Simulation summary

Within DFT (r2SCAN), BiRh2MgO6 (R3) is found to have an a-axis length of 5.400 Å and a c of 13.56 Å.
C substituting for N (site 6 of 8) in Zn3Al2Si3N8 (Pm) (1 in 16) was studied in DFT (r2SCAN), where its a-axis length equals 5.409 Å, its lattice parameter b equals 3.103 Å, its c equals 10.14 Å, its mean distance between the dopant and its 3 nearest neighbours equals 1.873 Å and its ΔV/V (per-atom volumes) equals 0.154 %.
P substituting for Se (site 6 of 7) in Sn3GeSSe7 (Cm) (1 in 21) was studied in r2SCAN+D3(BJ), where its a-axis length equals 13.57 Å, its lattice parameter b equals 3.766 Å, its c equals 13.03 Å, its mean distance between the dopant and its 3 nearest neighbours equals 2.594 Å and its ΔV/V (per-atom volumes) equals -2.473 %.
Within DFT (r2SCAN), alpha-alumina is found to have an a-axis length of 4.756 Å and a c of 12.99 Å. In experiments on it, a = 4.759, c = 12.99 Å (corundum, powder XRD).